Computed values

When gamma-selenium dioxide in Pmc2_1 (+3.6% shear, axes [001] and [100]) is calculated with rev-vdW-DF2, the calculated band gap is 3.4 eV.
When silver phosphide (Ag3P) in Pm-3m is calculated with HISS, the calculated band gap is 2.1 eV.
We ran hybrid DFT (HSE06) on Hf2Ge in I4/mcm (under biaxial strain of -0.8% in the (110) plane) and found that its calculated band gap is 0.0 eV. Experimentally, unstrained Hf2Ge (I4/mcm) has a band gap of 0 eV (metallic, no gap).
When HgB2C8N8 in P-3m1 (under 1 GPa pressure) is calculated with B3PW91, the calculated band gap is 6.6 eV.
When C3H5N9 in P-1 is calculated with r²SCAN-L, the calculated band gap is 3.3 eV.
We ran PBE0 on InHg2AgSe4 in C2 and found that its calculated band gap is 1.0 eV.
We ran DFT (r2SCAN) on Pt2PdFe2Mn in P4mm (keeping the MnFe2PdNi2 lattice) and found that its calculated band gap is 0.0 eV.
We ran hybrid DFT (HSE06) on NbNi5 in F-43m (at 6 GPa) and found that its calculated band gap is 0.0 eV.
We ran DFT-PBEsol on PbLa3B in Pm-3m (keeping the Tm3PbB lattice) and found that its calculated band gap is 0.0 eV.
When NiWO4 in P2/c (+4.5% uniaxial strain along [010]) is calculated with hybrid DFT (HSE06), the calculated band gap is 3.6 eV. In experiments on unstrained NiWO4 (monoclinic wolframite, P2/c), the band gap is 3.0 eV (powder, 300 K, optical absorption).
When ScHfAl4 in F-43m is calculated with LAK, the calculated band gap is 0.0 eV.
We ran hybrid DFT (HSE06) on ZnRu3Hf4 in P4/mmm and found that its calculated band gap is 0.0 eV.
We ran TM on NiMg2O3 in Immm and found that its calculated band gap is 2.2 eV.
When CoAu2Ga2 in P3m1 is calculated with HSEsol, the calculated band gap is 0.0 eV.
We ran hybrid DFT (HSE06) on PbSrTi2O6 in P4/mmm and found that its calculated band gap is 3.2 eV. Experimentally, Pb0.5Sr0.5TiO3 (alloy) has an optical gap of 3.55 eV (film).
When CaTlSbCl6 in P312 is calculated with B3PW91, the calculated band gap is 4.4 eV.
We ran r²SCAN+D3(BJ) on InGeS3 in P-31m and found that its calculated band gap is 1.5 eV.
We ran BEEF-vdW on Cu2HgGeSe3Te in Amm2 and found that its calculated band gap is 0.0 eV.
We ran hybrid DFT (HSE06) on TiMoCN in R3m and found that its calculated band gap is 0.0 eV.
When magnesium gallate (MgGa2O4) in Pnma is calculated with M05, the calculated band gap is 5.7 eV.
We ran DFT (r2SCAN) on Zn2Hg2CdSe5 in R3m and found that its calculated band gap is 0.2 eV.
We ran HSE06+D3(BJ) on α-tin monoxide (+3.6% shear, axes [001] and [110]) and found that its calculated band gap is 0.3 eV. As measured, unstrained SnO (P4/nmm) has a band gap of 0.7 eV.
We ran DFT (r2SCAN) on cristobalite-like germanium diselenide in I-42d and found that its calculated band gap is 2.0 eV. In experiments on GeSe2 (P21/c), the band gap is 2.74 eV (at an unstated temperature).
When β-bismuth monoiodide is calculated with hybrid DFT (HSE06), the calculated band gap is 1.2 eV. In the lab, it shows a band gap of 0.14 eV (ARPES on cleaved).
When Ag4Sr3Si2 in C2/m is calculated with optB88-vdW, the calculated band gap is 0.0 eV.
When PdSrF6 in R-3m is calculated with hybrid DFT (HSE06), the calculated band gap is 4.3 eV.
When Li3NbO4 in I-43m is calculated with DD-RSH-CAM, the calculated band gap is 7.1 eV.
We ran TASK on Pb3Si4C2Ge5 in R3m and found that its calculated band gap is 0.0 eV.
We ran hybrid DFT (HSE06) on Al3CoSc3Ge2 in P-62m and found that its calculated band gap is 0.0 eV.
We ran DFT (r2SCAN) on Y3ZrRh4 in P4/mmm (-2% biaxial strain in the (001) plane) and found that its calculated band gap is 0.0 eV.
When Ni5Ti in C2/m is calculated with HSEsol, the calculated band gap is 0.0 eV.
We ran hybrid DFT (HSE06) on Ge7Se6Te in C2/m (under 6 GPa pressure) and found that its calculated band gap is 0.0 eV.